DFT results

| crystal | space group | system | method | remark | computed min. direct gap [eV] | observed |
|---|---|---|---|---|---|---|
| B<sub>5</sub>CdK<sub>3</sub>O<sub>10</sub> | P2<sub>1</sub>/c, monoclinic | geometry: r2SCAN | G0W0@HSE06 | - | 7.63 | - |
| BiErO<sub>9</sub>W<sub>2</sub> | Pnma, orthorhombic | - | r²SCAN+D3 | 4f levels left out | 3.47 | - |
| BaTi4O9 | Pmmn | - | DFT-HSE06 | - | 4.74 | - |
| BiTe<sub>2</sub>Tl | R-3m, rhombohedral | - | revPBE | - | 0.61 | - |
| CaI2 | P-3m1 | on the r2SCAN+rVV10 structure | B3LYP | it relaxed far from the starting structure | 5.61 | - |
| BaCuFS | P4/nmm, tetragonal | - | DFT-HSE06 | - | 2.83 | band gap 3.2 eV (optical measurement) |
| perovskite O<sub>3</sub>ScTb | - | - | HSE06+D3 | 4f levels left out | 6.41 | O3ScTb (Pnma): band gap 5.61 eV (film, ellipsometry) |
| tetragonal BaO<sub>3</sub>Ti | P4mm, tetragonal | geometry: r2SCAN | TASK | - | 3.09 | smallest direct gap 3.13 eV (tetragonal, single crystal, 298 K, from k^2 extrapolation, optical absorption edge) |